Simulation summary

## monoclinic TaVH [Cm], (010)-oriented surface, 4.8 Å thick layer
DFT-PBEsol results
vacuum work function: 3.69 eV

## monoclinic CuAl3 [C2/m], (010)-oriented surface, 4.2 Å thick layer
DFT (r2SCAN) results
vacuum work function: 4.47 eV

## orthorhombic Ni2Si [Pnma], Ni(Si)^0, 24-atom host supercell
DFT-PBEsol results
average outward breathing displacement of the defect's nearest neighbours: 0.039 angstrom
maximum host-atom displacement: 0.127 angstrom

## cubic RbAgF3 [Pm-3m], Vac(Ag)^0, 35-atom host supercell
DFT (r2SCAN) results
density of states within about 0.4 eV of the Fermi energy: 0.241 states/eV per atom

## orthorhombic ordered Mg0.6Zn0.4O [Immm], (010)-oriented surface, 4.3 Å thick layer
DFT (r2SCAN) results
electron affinity (EA): 2.38 eV

## tetragonal TaRuCoAl [P4mm], Ni(Ru), 1 out of 8
r²SCAN+rVV10 results
substitution energy: 0.88 eV

## Cu2FeGeS4 [Fmm2], Li substituting for Fe, 1 in 4
rSCAN results
remark: doubtful: the moment doesn't fit the electron count, so bands are partly filled on this k-mesh
net spin magnetization integrated over the cell: 3.425 Bohr magnetons
maximum site-projected spin moment: 3.356 Bohr magnetons

## hexagonal WMoS2Se2 [P-6m2]
hybrid DFT (HSE06) results
calculated maximum gap around the Fermi energy: 1.381 eV
calculated energy of the lowest unoccupied state relative to the highest occupied state: 1.381 eV
experiment: WMoS2Se2 (alloy, P63/mmc): optical gap = 1.74 eV (nanostructure, UV-Vis absorbance)

## cubic Li3Sb [Pm-3m], Li(Sb)^0, 32-atom simulation cell, Li-rich chemical potentials
revTPSS results
remark: doubtful: it includes the strain energy of another functional's geometry
formation energy E_f: -1.35 eV

## 3R-MoS2, sheet, 1-layer
DFT (LDA) results
ionization energy: 6.04 eV
experiment: MoS2 (2H monolayer, P63/mmc): ionisation energy = 6.02 eV (monolayer, UPS)

## monoclinic TaMoO4 [P21/c], (001)-oriented surface, 7.4 Å thick layer
DFT-PBEsol results
density of states within about 0.2 eV of the Fermi energy: 0.331 states/eV per atom

## cubic Si4Ge3C [P-43m]
PET-MAD-S 1.6 (machine-learned potential) results
formation energy from the elements: 0.18 eV atom⁻¹

## D022 ZrAl3
r²SCAN+rVV10 results
density of states within about 0.4 eV of the Fermi energy: 0.329 states/eV per atom

## tetragonal CoZnO2 [P-4m2], O(i)^0, 32-atom host supercell, chemical potentials taken from the elemental phases
DFT (r2SCAN) results
remark: doubtful: it includes the strain energy of another functional's geometry
formation energy E_f: 0.44 eV

## In3TeSeS [Cm], sheet, 1 layer
PBE+D3(BJ) results
energy of cleavage: 0.28 J m⁻²

## hexagonal InAlO3 [P63/mmc]
DFT-PBEsol results
a-axis length: 3.256 angstrom
lattice constant c: 11.91 angstrom
ρ: 5.767 g/cm3
avg. NN distance r_NN: 1.940 angstrom
minimum interatomic distance: 1.880 angstrom